Simulation summary

CoTi3S6 (R3, No. 146), R3 atomic arrangement with 45% mixed pairs; PBEsol; magnetic moment: 0.1 μB per atom [observed: CoTi3S6 (phase not stated): saturation moment per atom = 0.05 μB (saturation moment, per intercalated metal atom)]
sulfur(IV) oxide (SO2) (Aea2, No. 41), under uniaxial strain of +0.8% in the [100] direction; r²SCAN+D3(BJ) (remark: doubtful: two programs disagree under rev-vdW-DF2); volume: 17 Å^3/atom [observed: unstrained SO2 (Aea2): volume = 18.45 Å³/atom (143 K, diffraction)]
ordered In0.75Al0.25Sb (Fmm2, No. 42); r2SCAN; volume: 34 Å^3/atom
Al2Zr5C3 (R-3m, No. 166); r²SCAN+D3(BJ)-ATM; volume: 16 Å^3/atom
NbAuAl (P63/mmc); SCAN; DOS near EF (about ±0.2 eV): 0.587 states/eV per atom
Ir8Fe (I4/mmm, No. 139), +1% (001) biaxial strain; SevenNet-0 (machine-learned potential); ΔE vs. the undeformed cell: 1.935 meV per atom; average in-plane stress (tensile positive): 2.103 GPa
Cu6NiGe (P-6m2, No. 187); SCAN (remark: doubtful: it includes the strain energy of another functional's geometry); E_f: 0.0 eV per atom
K2NiF4-type Ca2GeO4 (I4/mmm); DD-RSH-CAM; E_onset (α = 10 μm⁻¹): 7.763 eV; reflectance at 589 nm: 7.794 %; n at 589 nm: 1.775; imaginary refractive index (589 nm): 0.000; n at 193 nm: 1.987; imaginary refractive index (193 nm): 0.000
B5Al3PSb7 (Pmm2), -0.8% uniaxial strain along [100]; r2SCAN; volume: 21 Å^3/atom
BaCa2Sn (Cmcm); MACE-MPA-0 (machine-learned potential) (remark: doubtful: it relaxed to a cell whose proportions differ from the given one's by over 8%; without LO-TO splitting); highest-frequency Γ mode without LO–TO splitting: 152 cm-1
ordered Sc0.6In0.4N (Immm, No. 71), +1.5% (100) biaxial strain; r2SCAN; ΔE vs. the undeformed cell: 7.194 meV per atom; average in-plane stress (tensile positive): 6.316 GPa
PtHfS2Se2 (Cm, No. 8), using the HfSnS2Se2 cell parameters; rVV10; Voigt–Reuss–Hill shear modulus: 13.66 GPa; VRH-averaged elastic modulus E: 31.90 GPa; Poisson's ratio (Hill): 0.168
Ru2As3P (Pm); PBEsol; frequency of the lowest Γ-point optical mode (negative values denote imaginary frequencies): 131.7 cm-1
CuPd7 (Fmmm, No. 69); r2SCAN; Debye temperature (elastic): 265.7 K
ordered Cs0.5Rb0.5O (Aem2, No. 39), C2 atomic arrangement with 50% mixed pairs; SevenNet-l3i5 (machine-learned potential); total energy with respect to the C2/c-ordered phase: 1.467 meV per atom
Si7C (Pm, No. 6), under an applied pressure of 5 GPa; PBEsol; volume: 16 Å^3/atom
BiYNa2Te4 (P2/m, No. 10); PBEsol; incompressibility: 31 GPa
VAg2PO6 (C2/m, No. 12), +2% (100) biaxial strain; HSE06; lattice constant a: 12.46 angstrom; unit-cell parameter b: 6.382 angstrom; c lattice constant: 6.521 angstrom; volumetric mass density: 5.046 g cm⁻³; mean nearest-neighbour distance: 1.711 angstrom; minimum first-shell coordination distance d_min of V: 1.606 angstrom [observed: VAg2PO6 (C2/m): a = 12.431, b = 6.298, c = 6.3 Å (single crystal, single-crystal X-ray diffraction, on the paper's own axes)]
zirconium orthogermanate (ZrGeO4) (Cmmm, No. 65); r2SCAN; S-wave velocity of the polycrystalline material: 4.469 km/s; Debye temperature (elastic): 664.2 K
ordered Nb0.75Ta0.25Ti (P4/mmm, No. 123); PBEsol; E_f: 0.1 eV per atom
SnAg2Cl6 (R-3, No. 148), -1% (0001) biaxial strain; r²SCAN+D3(BJ) (remark: doubtful); c lattice constant: 17.05 angstrom
Rh2Cu2WNb (Imm2, No. 44); HSE06; theoretical bandgap: 0.0 eV
R-niobia; HSE06; volume: 14 Å^3/atom [observed: volume = 14.64 Å³/atom (diffraction)]
AuAgK2O2 (C2/m, No. 12); r2SCAN (remark: doubtful); directional harmonic mean hole mass ⟨1/mh*⟩⁻¹: 0.768 m_e